Calculated properties

| formula | symmetry | system | functional | result | lab value |
|---|---|---|---|---|---|
| K3NaC4N4 | Fmm2 | - | GGA-PBEsol | formation energy from the elements -0.19 eV per atom | - |
| tetragonal aluminum nitride (AlN) | P4$_2$/mnm | -1.5% uniaxial strain along [110] | r²SCAN | cell volume per atom 10.7 Å3/atom | unstrained AlN (P63mc): volume = 10.43 Å³/atom (diffraction) |
| hexagonal Ag3 Co2 Ti3 | P$\bar{6}$2m | - | GGA-PBEsol | cell volume per atom 14.6 Å3/atom | - |
| tetragonal B2 C1 Se1 | I$\bar{4}$2d | - | GGA-PBEsol | cell volume per atom 9.7 Å3/atom | - |